Calculated properties

BaSnS2 [#14], uniaxial [010] strain of +2% | MACE-MPA-0 (machine-learned potential) | volume: 31.0 Å³ per atom [measured: unstrained BaSnS2 (P21/c): volume 28.57 Å³/atom (diffraction)]
FePd [P-6m2] | PBE+D2 | volume: 13.4 Å³ per atom
Cd4Mn2S3Se3 [#156] | DFT (r2SCAN) | volume: 26.1 Å³ per atom
SbI3Cl8 [P-1] | PBE+D3(BJ) | volume: 31.9 Å³ per atom [measured: volume 31.29 Å³/atom (diffraction)]